Computed values

* ordered MoS0.25Te1.75 (Pm), nanosheet, layer count 2: optB86b-vdW computed VBM–CBM gap 0.0 eV
* ordered W0.75Mo0.25(010) slab (Immm), slab thickness = 9.0 Å: DFT (PBE) computed VBM–CBM gap 0.0 eV
* natrite (sodium carbonate): DFT (PBE) computed VBM–CBM gap 3.9 eV
* L10 FeNi(110) slab (P4/mmm), slab thickness = 8.7 Å: RPBE computed VBM–CBM gap 0.0 eV
* YTaSi2 (Pmc21), (010) surface, 10.6 Å film: DFT (PBEsol) computed VBM–CBM gap 0.0 eV
* SnSi2Ge3(100) slab (I-4m2), H-terminated 8.2 Å slab: GLLB-SC computed VBM–CBM gap 1.4 eV
* anatase-type tin dioxide(001) slab, slab thickness = 15.6 Å: DFT (PBEsol) computed VBM–CBM gap 0.0 eV [measured: bulk SnO2 (rutile, P42/mnm): band gap = 3.5 eV]
* 3R-molybdenum ditelluride (R3m), nanosheet, layer number N = 1: rev-vdW-DF2 computed VBM–CBM gap 1.1 eV [measured: MoTe2 (phase not stated): optical gap = 1.1 eV (monolayer, A-exciton energy)]
* ordered Zr0.5Ti0.5O2(100) slab (Pmma), slab thickness = 3.9 Å: LDA+U computed VBM–CBM gap 3.4 eV [measured: bulk Zr0.5Ti0.5O2 (alloy, Pbcn): band gap = 3.65 eV (diffuse reflectance at room temperature)]
* rock-salt barium selenide: PBEsol+D3 computed VBM–CBM gap 2.0 eV [measured: band gap = 3.42 eV (NaCl structure, 2 K, indirect, X-Gamma)]
* TaW2 (Fmmm), (001) surface, 13.6 Å film: PW91 computed VBM–CBM gap 0.0 eV
* CdI2-type nickel dioxide, nanosheet, layer count 2: HSE06 hybrid DFT computed VBM–CBM gap 2.5 eV
* Ti2HfN3(10-10) slab (P-3m1), slab thickness = 5.3 Å: AM05 computed VBM–CBM gap 0.0 eV
* NbTaO5(010) slab (P21/m), slab thickness = 9.6 Å: DFT-LDA computed VBM–CBM gap 1.8 eV
* ZrTa2C3 (P-3m1), (10-10) surface, 5.5 Å film: r2SCAN meta-GGA computed VBM–CBM gap 0.0 eV
* W3Hf3Sb2 (R32): DFT (PBEsol) computed VBM–CBM gap 0.0 eV